DFT results

| crystal | space group | case | method | remark | result | lab value |
|---|---|---|---|---|---|---|
| tetragonal Na₂O | #136 | - | PBEsol | - | volume per atom 16.6 Å3/atom | Na2O (Fm-3m): volume = 14.25 Å³/atom (diffraction) |
| tetragonal YFeIrSi₂ | #119 | (100) face, 8.0-Å-thick slab | N12 | - | mean density of states in a window of roughly ±0.2 eV centred on EF 0.737 states/eV per atom; spin polarization near the Fermi level -22.91 %; largest atomic spin magnetic moment 1.956 Bohr magnetons | - |
| tetragonal ZrNH | #129 | - | LAK | - | threshold energy for strong absorption (10 per micrometer) 2.808 eV; reflectance at 589 nm 25.89 %; n(589 nm) 3.072; absorption index k at 589 nm 0.014; n(193 nm) 2.254; absorption index k at 193 nm 1.844 | - |
| tetragonal WS₂O | #123 | - | vdW-DF-C09 | - | K0 139 GPa | - |
| tetragonal Au₅Ag₂Cu | #139 | - | PBEsol | - | ΔEf -0.04 eV atom⁻¹ | - |
| monoclinic ordered Mg₀.₅Zn₀.₅Se | #8 | neutral Se-site vacancy (site 5 of 8), supercell of 32 atoms | r2SCAN | - | avg. 1NN radial relaxation around the defect (+ outward, − inward) -0.218 angstrom; maximum change in position of a host atom 1.123 angstrom | - |
| orthorhombic Cu₂CdSiS₂Te₂ | #42 | (110) face, 8.6-Å-thick slab | PET-OMat-S (machine-learned potential) | - | specific surface energy 0.42 J m⁻² | - |
| orthorhombic Cu₂Au₂In₅Sn₃ | #42 | - | HSE06 | - | theoretical bandgap 0.00 eV | - |
| trigonal LiCaGaF₆ | #149 | neutral native F interstitial, supercell of 27 atoms | PBEsol | - | total magnetic moment per cell 1 Bohr magnetons; largest atomic spin magnetic moment 0.554 Bohr magnetons | - |
| CaLa2Pt2 | P4/mbm | (101) surface, 14.4 Å film | HSE06 | - | theoretical bandgap 0.00 eV | - |
| tetragonal Sc₂Cu₂Bi | #127 | (101) face, 8.4-Å-thick slab | LDA | doubtful: it includes the strain energy of another functional's geometry | specific surface energy 1.54 J m⁻² | - |
| trigonal ordered Mg₀.₅Cd₀.₅S₀.₅Se₀.₅ | #156 | As substituting for S (site 3 of 3), substituted fraction x = 1/9 | HSE06 | - | theoretical maximum bandgap in the neighbourhood of the Fermi energy 1.038 eV; theoretical energy of the lowest unoccupied state relative to the highest occupied state 1.038 eV; total magnetic moment per cell 1 Bohr magnetons; largest atomic spin magnetic moment 0.400 Bohr magnetons | - |
| Ru3Rh | Imm2 | - | HSEsol | - | theoretical bandgap 0.00 eV | - |
| triclinic Ca₂AgTeO₆ | #1 | F substituting for O (site 4 of 6), substituted fraction x = 1/18 | r2SCAN-L | doubtful: it includes the strain energy of another functional's geometry | substitutional energy -1.91 eV | - |
| orthorhombic Au₃Ag | #65 | Cu substituting for Ag, substituted fraction x = 1/8 | r2SCAN | - | unit cell dimension a 5.795 angstrom; unit cell dimension b 8.224 angstrom; cell length c 2.908 angstrom; mean distance between the dopant and its 12 nearest neighbours 2.862 angstrom; per-atom volume change ΔV/V0 -0.844 % | - |
| ZrFeNiSi2 | I-4m2 | (100) surface, 7.4 Å film | PBEsol | - | theoretical bandgap 0.00 eV | - |
| trigonal Ta₅NbC₆ | #164 | neutral C-site vacancy (site 2 of 3), 48-atom supercell, referenced to the pure elements | r2SCAN | doubtful | formation enthalpy 0.86 eV | - |
| orthorhombic Ba₅P₄ | #64 | (001) face, 12.5-Å-thick slab | HSE12s | - | VBM depth below vacuum 2.20 eV | - |
| Y4Zn3Sn | R-3m | (10-10) surface, 7.3 Å film | r2SCAN+rVV10 | - | mean density of states in a window of roughly ±0.2 eV centred on EF 0.830 states/eV per atom | - |
| Co4Pt5Zn | P4/mmm | (110) surface, 7.6 Å film | WC | - | mean density of states in a window of roughly ±0.2 eV centred on EF 1.353 states/eV per atom; spin polarization near the Fermi level -66.38 %; largest atomic spin magnetic moment 2.062 Bohr magnetons | - |
| shcherbinaite (V₂O₅) | - | H substituting for O (1-fold site), 5% H doping | HISS | doubtful | theoretical maximum bandgap in the neighbourhood of the Fermi energy 3.272 eV | undoped V2O5 (Pmmn): band gap = 2.34 eV |
| stannite Cu₂HgSnTe₄ | - | Mo substituting for Hg, substituted fraction x = 1/4 | r2SCAN | doubtful: the moment doesn't fit the electron count, so bands are partly filled on this k-mesh | total magnetic moment per cell 1.556 Bohr magnetons; largest atomic spin magnetic moment 1.113 Bohr magnetons | - |
| Mg4In4Sn | I4/mmm | (001) surface, 8.8 Å film | PBEsol+D3(BJ) | - | electron work function 3.91 eV | - |
| GaAl2As2Sb | Imm2 | - | rev-vdW-DF2 | - | theoretical maximum bandgap in the neighbourhood of the Fermi energy 1.038 eV; theoretical energy of the lowest unoccupied state relative to the highest occupied state 1.038 eV | - |
| triclinic C₃NH₅Br | #2 | ultrathin sheet, thickness of 2 layers | HSE06+D3 | doubtful | directional harmonic mean hole mass ⟨1/mh*⟩⁻¹ 6.077 m_0 | - |
| monoclinic Pt₅B₂ | #15 | (110) face, 9.0-Å-thick slab | r2SCAN | - | electron work function 5.14 eV | - |
| monoclinic Ba₆Ni₂S₃O₅ | #5 | - | PBEsol+U | - | largest atomic spin magnetic moment 1.461 Bohr magnetons | - |
| Cs2CO3 | P21/c | neutral Cs vacancy (12-fold site), 24-atom cell | LDA | - | theoretical maximum bandgap in the neighbourhood of the Fermi energy 3.492 eV; theoretical energy of the lowest unoccupied state relative to the highest occupied state 0.000 eV | - |
| hexagonal KLiS | #194 | Br substituting for S, substituted fraction x = 1/8 | r2SCAN | - | unit cell dimension a 4.216 angstrom; cell length c 9.433 angstrom; mean distance between the dopant and its 3 nearest neighbours 2.685 angstrom; per-atom volume change ΔV/V0 6.470 % | - |
| trigonal ordered Cd₀.₅Zn₀.₅S₀.₂₅Se₀.₇₅ | #156 | neutral Zn-site vacancy (next to 4 Se), supercell of 32 atoms | HSE06 | - | theoretical maximum bandgap in the neighbourhood of the Fermi energy 1.915 eV; theoretical energy of the lowest unoccupied state relative to the highest occupied state 0.000 eV | - |
| AlB2-type CrB₂ | - | Al substituting for Cr, 12.5% Al doping | revTPSS | - | mean density of states in a window of roughly ±0.4 eV centred on EF 0.448 states/eV per atom; spin polarization near the Fermi level 35.76 %; total magnetic moment per cell 10.93 Bohr magnetons; largest atomic spin magnetic moment 1.697 Bohr magnetons | - |
| orthorhombic ordered In₀.₅Ga₀.₅ | #65 | - | RPA@r2SCAN | - | mixing enthalpy (reference states: In and Ga, both in space group I4/mmm) 40.11 meV atom⁻¹ | - |